With PET-MAD-S 1.6 (machine-learned potential), we obtain for ordered CdAl₁.₅Ga₀.₅Se₄ (space group C2, monoclinic) a mean atomic volume of 26.1 Å³ per atom.
Calculations on Ta₈Co (space group I4/mmm, tetragonal) (-2% biaxial strain in the (001) plane) with EAM (force field) yield an elastic strain energy of 7.138 meV per atom and a mean biaxial stress (tension positive) of -3.277 GPa.
Calculations on SnZrMoS6 (space group P3m1) with PBEsol+DMFT yield a largest persistent d-electron local moment in the paramagnet of 0.479 μB, a maximum instantaneous local moment of a d shell of 1.924 μB and a m*/m_band of 1.431.
With DFT-r2SCAN, we obtain for YCrNi₄ (space group F-43m, cubic) a calculated density of 7.586 g/cm^3, a mean nearest-neighbour (NN) spacing of 2.567 Å, a lattice parameter along the a axis of 6.903 Å and a mean distance between the chromium site and the 16 closest atoms of 2.892 Å.
With DFT-r2SCAN, we obtain for B₅N₂Sb₃ (space group Cm, monoclinic) a DOS near E_F (about ±0.2 eV) of 0.092 states/eV per atom.
Calculations on Ti₅Ru₃ (space group P4/mmm, tetragonal) with HISS yield a bulk modulus B of 209 GPa.
Calculations on Ag2Au6BiSb (space group C2) with PET-OMAD-S (machine-learned potential) yield an E_f of 0.03 eV/atom.
Calculations on UAuSb₂ (space group P4/nmm, tetragonal) with HISS (remark: not the ground state) yield a theoretical band-gap energy of 0.00 eV.
Calculations on ordered SrCaMg₀.₅Cd₀.₅P₂ (space group Cm, monoclinic) (+2% uniaxial strain along [100], other dimensions held) with evGW0@PBEsol yield a theoretical band-gap energy of 2.00 eV.
With DFT-r2SCAN, we obtain for GaVSe₄ (space group P-1, triclinic) (remark: doubtful: this method may have relaxed the cell to another structure than the given one) a DOS near E_F (about ±0.4 eV) of 0.289 states/eV per atom, a spin polarization near E_F of 39.81 %, a largest single-site spin moment (m_max) of 1.735 μB and a relative energy E_rel (reference: Pnc2 ordering) of -53.24 meV per atom.
With BLYP, we obtain for BaSrHfS₄ (space group Cmmm, orthorhombic) (+0.5% biaxial strain in the (001) plane) (remark: doubtful) a directional harmonic mean hole mass ⟨1/m_h*⟩⁻¹ of 0.865 mₑ.
With DD-RSH-CAM+SOC, we obtain for Sb₂Se₂Te (space group R-3m, rhombohedral) (+1% uniaxial strain along [11-20]) a theoretical minimum direct energy gap of 0.505 eV.
Calculations on Hf₂TiS₄Se₂ (space group Cm, monoclinic) with r²SCAN+D3(BJ) yield a mean atomic volume of 22.2 Å³ per atom.
Calculations on C₁₀H₁₀Br₂N₂Pd (space group C2/m, monoclinic) (-1% biaxial strain in the (100) plane) with r²SCAN+rVV10 (remark: doubtful) yield a m_e* of 1.57 mₑ.
With DFT-HSE06, we obtain for SrCuPb (space group P6₃/mmc, hexagonal) (remark: doubtful: it relaxed to a cell whose proportions differ from the given one's by over 8%) a bulk modulus B of 40 GPa.
Calculations on La₃CdO₄ (space group R-3m, rhombohedral) (on the lattice of Cm3CdO4) with DFT-PBEsol yield a mean nearest-neighbour (NN) spacing of 2.451 Å and a mean distance between the lanthanum site and the 6 closest atoms of 2.451 Å.
With r²SCAN+D3(BJ), we obtain for C₁₀H₈Br₂Cl₂N₂Pd (space group P-1, triclinic) (at 2 GPa) a mean atomic volume of 11.9 Å³ per atom. As measured, C10H8Br2Cl2N2Pd (P-1) at ambient pressure has a volume of 14.00 Å³/atom (150 K, diffraction).
Calculations on PdIn₅ (space group P4/mmm, tetragonal) (-0.75% uniaxial strain along [110]) with DFT-r2SCAN yield a mean strain normal to the load axis of 0.273 %.
Calculations on HfVSnS₆ (space group P3m1, trigonal) (no spin) with rev-vdW-DF2 yield an energy relative to the solution obtained from ferromagnetic initial spins of 142.8 meV per V atom.
Calculations on Sc₅Bi (space group Cmmm, orthorhombic) with DFT-HSE06 (remark: doubtful: it includes the strain energy of another functional's geometry) yield an E_f of -0.25 eV/atom.
Calculations on La₄CoNi₃O₁₀ (space group P-1, triclinic) with DFT-PBEsol yield a magnetic moment of 0.21 μ_B/atom.
With r²SCAN-L, we obtain for alpha-MoB₂ (-1.5% biaxial strain in the (11-20) plane) a mean atomic volume of 8.6 Å³ per atom. Experiment gives unstrained MoB2 (P6/mmm) a volume of 8.27 Å³/atom (diffraction).
Calculations on spinel ZnGa₂O₄ (+0.8% uniaxial strain along [001]) with DFT-PBEsol yield an elastic strain energy of 0.185 meV per atom and a longitudinal stress in uniaxial tension (+) or compression (−) of 1.144 GPa.
Calculations on CaGaAlSe₃Te (space group P1, triclinic) with DFT-PBEsol yield a mean atomic volume of 27.3 Å³ per atom.